Computed values

Formula, Symmetry, Case, Functional, Result, experimental value
Ru2TiCN2, "Cm, monoclinic", fixed TiMo2CN2 cell, rev-vdW-DF2, N(E) within ~0.2 eV of EF 0.506 states/eV per atom, -
Mo5Ti3, "Fmmm, orthorhombic", -, PBEsol, N(E) within ~0.2 eV of EF 1.118 states/eV per atom; G_VRH 61.11 GPa; Young's modulus E in the Hill approximation 167.3 GPa; Poisson's ratio from the Hill-averaged bulk and shear moduli 0.368; longitudinal wave velocity of the polycrystalline aggregate 5.895 km/s; transverse wave speed cT in a polycrystalline solid 2.690 km/s, -
AuSrSi, "I-4m2, tetragonal", -, TM, N(E) within ~0.2 eV of EF 0.542 states/eV per atom, -
MoZrSe3Te, "P3m1, trigonal", -0.5% equibiaxial strain in (0001), r²SCAN+rVV10, N(E) within ~0.2 eV of EF 0.354 states/eV per atom; elastic strain energy 0.340 meV per atom; average in-plane stress (σxx + σyy)/2 (tensile > 0) -0.553 GPa, -
BiZnTi, "I4/mmm, tetragonal", [110]–[001] shear strain: +3.6%, OFR2, N(E) within ~0.2 eV of EF 0.616 states/eV per atom, -
Cu3Sn, P63/mmc, +3% biaxial strain in the (11-20) plane, PBEsol, N(E) within ~0.2 eV of EF 0.282 states/eV per atom; elastic strain energy 10.45 meV per atom; average in-plane stress (σxx + σyy)/2 (tensile > 0) 4.339 GPa, -
antiperovskite tetracobalt nitride, -, "+3% equibiaxial strain in (111), other strain components zero", r²SCAN+rVV10, N(E) within ~0.2 eV of EF 0.906 states/eV per atom; near-EF spin polarization -79.72 %; maximum site-projected spin moment 2.120 μB; elastic strain energy 26.50 meV per atom; average in-plane stress (σxx + σyy)/2 (tensile > 0) 13.18 GPa, "Co4N (Pm-3m): ordered moment 1.75 μB (film, for Co, 17 K, polarised neutron reflectivity at 0.5 T)"
AgTiZr2, "P4_2/mmc, tetragonal", -, r²SCAN+SOC, N(E) within ~0.2 eV of EF 1.232 states/eV per atom, -